| Compound | Symmetry | Theory | Remark | Result | lab value |
|---|---|---|---|---|---|
| monoclinic Cl₂MoO | C2/m, monoclinic | HSEsol | in its own antiferromagnetic order | total magnetic moment per atom 0.00 μB per atom | - |
| beta-BMn | - | r2SCAN+rVV10 | - | atomization energy per atom 5.38 eV/atom | - |
| brucite H₂MgO₂ | - | r2SCAN0 | - | unit-cell parameter a 3.123 angstrom; lattice constant c 4.671 angstrom | a = 3.147, c = 4.769 Å (brucite, 299 K, X-ray diffraction) |
| RbC8 | Fddd | B3LYP | - | characteristic Debye temperature Θ 732 K | Debye temperature 361.9 K (calorimetric, low-temperature calorimetry) |
| spinel Cr₂S₄Zn | - | r2SCAN-L | - | volume 17.8 Å³ per atom | volume 17.78 Å³/atom (diffraction) |
| pyrophanite (MnO₃Ti) | R-3, rhombohedral | vdW-DF-cx | in its own antiferromagnetic order | total magnetic moment per atom 0.00 μB per atom | - |
| cubic CdIn₂S₄ | Fd-3m, cubic | r2SCAN+D4 | - | static k value 12.4 | static permittivity 17 |
| orthorhombic FeLaO₃ | Pnma, orthorhombic | PBE0 | - | computed bandgap energy 4.40 eV | - |